Simulation summary

Al4Sb2AsP [P-42m, no. 111]; PET-MAD-S 1.6 (machine-learned potential); average volume per atom: 25 Å^3/atom
Gd2Au2GaSb [P-6m2]; DFT (PBEsol); crystallographic density D_x: 11.13 g/cm³; average nearest-neighbor distance: 2.792 Å; length of lattice vector a: 4.532 Å; unit-cell parameter c: 7.551 Å; avg. NN distance at the Sb site (3 neighbors): 2.616 Å
ZnMgO2 [P4/mmm, no. 123]; DFT (LDA); average volume per atom: 9 Å^3/atom
GeF2 [Pnma, no. 62], (001) biaxial strain, ε = +0.75%; PBE+D3(BJ); average volume per atom: 17 Å^3/atom [measured: unstrained GeF2 (P212121): volume 16.73 Å³/atom (diffraction)]
IrCoAl4 [Cmmm], -1.5% uniaxial strain along [100]; DFT (PBEsol); density of states within about 0.2 eV of the Fermi energy: 0.430 states/eV per atom; strain energy E_s: 3.730 meV/atom; σ_uniaxial (tensile > 0): -5.091 GPa
W6LiSe8 [R-3, no. 148]; PET-OMAD-S (machine-learned potential); average volume per atom: 20 Å^3/atom
AlCuF4 [Cmmm, no. 65]; DFT (PBEsol); average electron effective mass: 0.66 m0
K3As5O9 [P31m]; hybrid DFT (HSE06); calculated band gap: 4.2 eV
SnSi2N4 [Imma, no. 74]; PET-MAD-S 1.6+D3(BJ) (machine-learned potential); softest optical mode frequency at q = 0 (negative if unstable): 132.7 cm-1
MnS2 [Pnnm, no. 58], biaxially strained by +4.5% in the (001) plane, cell otherwise fixed; DFT (PBE) (remark: doubtful); density of states within about 0.2 eV of the Fermi energy: 0.328 states/eV per atom
In2Sc3BN6 [P3m1, no. 156]; PET-OMAD-S (machine-learned potential) (remark: without LO-TO splitting); highest-frequency Γ mode without LO–TO splitting: 670 cm-1
CuCoAl2 [P4/mmm, no. 123], +2.4% strain along the [110] axis, no transverse cell relaxation; DFT (LDA); calculated band gap: 0.0 eV